Computed values

Q: What does r2SCAN give for TiZrCN (P4mm)?
A: The a-axis length is 3.181 Å and the c lattice constant is 8.973 Å.

Q: What does rVV10 give for Ge3Sc6Sb6As2Te19 (P31m) (far pair)?
A: The a-axis length is 7.359 Å, the c lattice constant is 23.63 Å and the closest separation of the As atom pair is 6.960 Å.

Task: estimate the PBE result for monoclinic ordered Ge0.7Si0.3 (Cm).
Answer: a-axis length 6.942 Å, b lattice parameter 4.011 Å and c lattice constant 16.51 Å

Task: estimate the PBEsol result for rhombohedral ordered SnS1.5Se0.5 (R-3m).
Answer: a-axis length 7.469 Å, c lattice constant 17.86 Å, crystal density 4.763 g/cm^3, mean distance to the closest neighbouring atom 2.597 Å and average bond length from Se to its 3 closest atoms 2.696 Å

Experiment gives ZnO (F-43m) a = 4.463 Å (zinc blende). Experiment gives ZnO (P63mc) a density of 5.61 g/cm³ (theoretical density).
Q: What does PBE give for B3 zinc oxide?
A: The a-axis length is 4.629 Å, the crystal density is 5.450 g/cm^3, the mean distance to the closest neighbouring atom is 2.004 Å and the separation of the closest pair of atoms is 2.004 Å.

Experimentally, LiZnAs (F-43m) has a = 5.94 Å (powder) and a density of 4.58 g/cm³ (zincblende).
Q: What does LDA give for Nowotny–Juza lithium zinc arsenide?
A: The a-axis length is 5.796 Å, the crystal density is 5.024 g/cm^3, the mean distance to the closest neighbouring atom is 2.510 Å and the average bond length from As to its 8 closest atoms is 2.510 Å.

Task: estimate the PBE result for monoclinic CrTi2N3 (C2/m).
Answer: a-axis length 5.168 Å, b lattice parameter 8.886 Å, c lattice constant 2.986 Å, crystal density 5.629 g/cm^3, mean distance to the closest neighbouring atom 2.079 Å and average bond length from Cr to its 6 closest atoms 2.095 Å

Task: estimate the PBEsol result for TiCrO4 (Cmmm).
Answer: a-axis length 6.375 Å, b lattice parameter 6.404 Å, c lattice constant 2.904 Å, crystal density 4.591 g/cm^3, mean distance to the closest neighbouring atom 1.906 Å and separation of the closest pair of atoms 1.892 Å

Task: estimate the PBE+D3(BJ) result for vanadium on the Ta site in hexagonal WTaS4 (P-6m2) (1 in 4).
Answer: a-axis length 3.210 Å, c lattice constant 12.00 Å, ⟨dNN⟩ (dopant site, 6-fold coordination) 2.387 Å and ΔV_atom/V_atom -1.341 %

Q: What does PBEsol give for Te on the As site (next to 3 Al and 1 Ga) in trigonal AlGa2As3 (P3m1) (1 in 12)?
A: The a-axis length is 4.074 Å, the c lattice constant is 9.893 Å, the ⟨dNN⟩ (dopant site, 4-fold coordination) is 2.705 Å and the ΔV_atom/V_atom is 3.015 %.

Q: What does PBEsol give for PtNiSi2 (Pmc21)?
A: The a-axis length is 3.447 Å, the b lattice parameter is 5.778 Å, the c lattice constant is 5.344 Å, the crystal density is 9.671 g/cm^3, the mean distance to the closest neighbouring atom is 2.317 Å and the separation of the closest pair of atoms is 2.296 Å.

Measurements on InSb (F-43m) find a = 6.46 Å and a density of 5770 kg/m³ (cubic -43m).
Q: What does LDA give for zinc-blende indium antimonide?
A: The a-axis length is 6.450 Å, the crystal density is 5.855 g/cm^3, the mean distance to the closest neighbouring atom is 2.793 Å and the separation of the closest pair of atoms is 2.793 Å.

Task: estimate the PBE result for Nb on the Ta site in tetragonal AlRu2Ta (P4/mmm) (1 in 8).
Answer: a-axis length 3.117 Å, c lattice constant 6.096 Å, ⟨dNN⟩ (dopant site, 8-fold coordination) 2.699 Å and ΔV_atom/V_atom -0.001 %

Q: What does r2SCAN give for Sn substituting for Ga in In2GaSb3 (Cm) (1 in 5)?
A: The a-axis length is 7.898 Å, the b lattice parameter is 13.70 Å, the c lattice constant is 4.582 Å, the ⟨dNN⟩ (dopant site, 4-fold coordination) is 2.863 Å and the ΔV_atom/V_atom is 2.614 %.

Q: What does LDA give for a film with its surfaces parallel to the (111) planes of ordered Mg0.75Cd0.25 (about 8 Å thick)?
A: The a-axis length is 6.135 Å, the mean distance to the closest neighbouring atom is 3.056 Å and the geometric thickness (center to center of the outermost atoms) is 5.232 Å.

Q: What does PBEsol give for Zr on the Th site in tetragonal Cr2ThSi2 (I4/mmm) (1 in 5)?
A: The a-axis length is 3.951 Å, the c lattice constant is 10.43 Å, the ⟨dNN⟩ (dopant site, 16-fold coordination) is 3.141 Å and the ΔV_atom/V_atom is -2.956 %.

Task: estimate the PBEsol result for orthorhombic V3NbO8 (Pmm2).
Answer: a-axis length 3.854 Å, b lattice parameter 5.994 Å and c lattice constant 8.593 Å

Task: estimate the PBEsol result for Ag on the Pt site in monoclinic Ni9Pt2Mn (P2/m) (1 in 4).
Answer: a-axis length 5.064 Å, b lattice parameter 3.570 Å, c lattice constant 8.008 Å, ⟨dNN⟩ (dopant site, 12-fold coordination) 2.568 Å and ΔV_atom/V_atom 0.452 %

Q: What does PBEsol give for Ti2TaNbRu4 (P4/mmm)?
A: The a-axis length is 4.375 Å and the c lattice constant is 6.197 Å.

Task: estimate the PBE result for orthorhombic MnRuO4 (Cmmm) (remark: doubtful).
Answer: a-axis length 6.341 Å, b lattice parameter 6.411 Å, c lattice constant 2.982 Å, crystal density 6.027 g/cm^3, mean distance to the closest neighbouring atom 1.922 Å and separation of the closest pair of atoms 1.909 Å

When TiSb2 (I4/mcm) is measured, a = 6.653 Å (Al2Cu type (C16)).
Task: estimate the PBEsol result for TiSb2 (I4/mcm).
Answer: a-axis length 6.638 Å, c lattice constant 5.707 Å, crystal density 7.696 g/cm^3, mean distance to the closest neighbouring atom 2.865 Å and separation of the closest pair of atoms 2.854 Å

Experiment gives W (Pm-3n) a = 5.038 Å (β-W) and a density of 19 g/cm³ (β (A15)).
Task: estimate the PBEsol result for beta-tungsten.
Answer: a-axis length 5.036 Å, crystal density 19.12 g/cm^3, mean distance to the closest neighbouring atom 2.592 Å and separation of the closest pair of atoms 2.518 Å

Task: estimate the PBE result for Sn on the Sb site in rhombohedral potassium tetraselenoantimonate (K3SbSe4) (R3c) (1 in 4).
Answer: a-axis length 11.80 Å, c lattice constant 13.49 Å, ⟨dNN⟩ (dopant site, 4-fold coordination) 2.565 Å and ΔV_atom/V_atom -0.141 %

Q: What does PBEsol give for tetragonal EuSrGe4 (I-4m2)?
A: The a-axis length is 4.473 Å, the c lattice constant is 14.21 Å, the crystal density is 6.192 g/cm^3, the mean distance to the closest neighbouring atom is 2.693 Å and the average bond length from Ge to its 3 closest atoms is 2.478 Å.

Measurements on Ni2B (I4/mcm) find a = 4.977, c = 4.235 Å (powder XRD).
Q: What does PBEsol give for tetragonal dinickel boride (Ni2B) (I4/mcm)?
A: The a-axis length is 4.920 Å and the c lattice constant is 4.210 Å.

Q: What does PBEsol give for monoclinic Al6NbTi (C2/m)?
A: The a-axis length is 9.391 Å, the b lattice parameter is 3.815 Å and the c lattice constant is 7.637 Å.

Task: estimate the LDA result for Pt on the Ni site in L10 CuNi (6.25% Pt).
Answer: a-axis length 2.450 Å, c lattice constant 3.524 Å, ⟨dNN⟩ (dopant site, 12-fold coordination) 2.517 Å and ΔV_atom/V_atom 1.716 %

Task: estimate the r2SCAN result for In3As2Sb (I-4m2).
Answer: a-axis length 4.423 Å and c lattice constant 18.86 Å

Q: What does PBEsol give for rhombohedral InScO3 (R-3)?
A: The a-axis length is 5.404 Å, the c lattice constant is 14.33 Å, the crystal density is 5.712 g/cm^3, the mean distance to the closest neighbouring atom is 2.070 Å and the separation of the closest pair of atoms is 2.058 Å.

Q: What does PBEsol give for P substituting for C (site 5 of 5) in Hf5Nb3C8 (P4/mmm) (6.25% P)?
A: The a-axis length is 3.248 Å, the c lattice constant is 18.30 Å, the ⟨dNN⟩ (dopant site, 6-fold coordination) is 2.364 Å and the ΔV_atom/V_atom is 2.786 %.

Q: What does PBEsol give for N on the O site (4-fold site) in tetragonal ordered SrZr0.5Ti0.5O3 (I4/m) (16.7% N)?
A: The a-axis length is 5.684 Å, the c lattice constant is 8.088 Å, the ⟨dNN⟩ (dopant site, 2-fold coordination) is 2.069 Å and the ΔV_atom/V_atom is 2.356 %.

Q: What does PBEsol give for rhombohedral Al2CS (R3m)?
A: The a-axis length is 3.403 Å and the c lattice constant is 18.90 Å.